Formula & Symmetry & System & Functional & Remark & Volume [Å³/atom] & experiment \\
\hline
LuCuO$_2$ & R-3m, no. 166 & uniaxial [1-100] strain of -2.4% & r2SCAN meta-GGA & - & 14.4 & - \\
Ba$_2$Zn$_4$Si$_3$GeO$_{14}$ & Pm, no. 6 & - & DFT (PBEsol) & - & 14.3 & - \\
BaCo2Ge & P63/mmc & at 6 GPa & r2SCAN meta-GGA & doubtful & 20.1 & - \\
ZnHg$_4$Se$_2$Te$_3$ & Cm, no. 8 & - & DFT (PBEsol) & - & 30.7 & - \\
orthorhombic Cu2GeSe3 & Imm2 & - & r2SCAN meta-GGA & - & 21.6 & Cu2GeSe3 (Cc): volume 21.48 Å³/atom (293 K, diffraction) \\
MgBeSi2P4 & I-4 & - & PET-OMat-S (machine-learned potential) & - & 19.0 & - \\
HoSb$_2$O$_4$Cl & P4/mmm, no. 123 & - & r2SCAN meta-GGA & - & 15.5 & - \\
SrAl$_6$ & P4/mmm, no. 123 & - & r2SCAN meta-GGA & - & 22.1 & - \\